formula; symmetry; observed; method; result
η-AuSn₄; Ccce, no. 68; "a = 6.516 Å (298 K, Bond X-ray diffractometry, on the paper's own axes); AuSn4 (η, PtSn4 type, Aea2): density = 9.2 g/cm³"; GGA-PBEsol; "density 8.954 g/cm^3; nearest-neighbor distance averaged over all atoms 2.861 Å; unit-cell parameter a 6.516 Å; lattice parameter b 11.81 Å; unit-cell parameter c 6.475 Å; average of the 8 shortest interatomic distances from the Au site 2.874 Å"
FeCoO2; P-3m1; -; GGA-PBEsol; "density 6.553 g/cm^3; nearest-neighbor distance averaged over all atoms 2.094 Å; unit-cell parameter a 3.045 Å; unit-cell parameter c 13.89 Å"
monoclinic YLuSi₂O₇; C2/c, no. 15; -; r²SCAN; "density 5.085 g/cm^3; nearest-neighbor distance averaged over all atoms 1.737 Å; unit-cell parameter a 10.47 Å; lattice parameter b 8.922 Å; unit-cell parameter c 6.827 Å; conventional-cell β 117.7 deg"
cubic MoGe; P2₁3, no. 198; -; GGA-PBEsol; "density 9.257 g/cm^3; nearest-neighbor distance averaged over all atoms 2.485 Å; unit-cell parameter a 4.946 Å; average of the 4 shortest interatomic distances from the Mo site 2.581 Å"
tetragonal LaAlPb; I4₁md, no. 109; -; r²SCAN; "density 7.348 g/cm^3; nearest-neighbor distance averaged over all atoms 2.933 Å; unit-cell parameter a 4.599 Å; unit-cell parameter c 15.95 Å; average of the 3 shortest interatomic distances from the Pb site 2.656 Å"
orthorhombic FeNiCl₄; Cmmm, no. 65; -; GGA-PBE; "density 3.529 g/cm^3; nearest-neighbor distance averaged over all atoms 2.396 Å; unit-cell parameter a 8.136 Å; lattice parameter b 8.367 Å; unit-cell parameter c 3.544 Å; average of the 3 shortest interatomic distances from the Cl site 2.435 Å"
cubic gadolinium hexaboride; Pm3̄m, no. 221; density = 5.3 g/cm³ (cubic, CsCl type), a = 4.13 Å (CaB6 type (D21)); GGA-PBEsol; "density 5.394 g/cm^3; nearest-neighbor distance averaged over all atoms 1.824 Å; unit-cell parameter a 4.089 Å; average of the 24 shortest interatomic distances from the Gd site 3.004 Å"
orthorhombic magnesium silicon phosphide; Pna2₁, no. 33; MgSiP2 (chalcopyrite, I-42d): density = 2.29 g/cm³ (from lattice constants); GGA-PBEsol; "density 2.278 g/cm^3; nearest-neighbor distance averaged over all atoms 2.311 Å; unit-cell parameter a 6.548 Å; lattice parameter b 8.051 Å; unit-cell parameter c 6.324 Å; average of the 2 shortest interatomic distances from the P site 2.250 Å"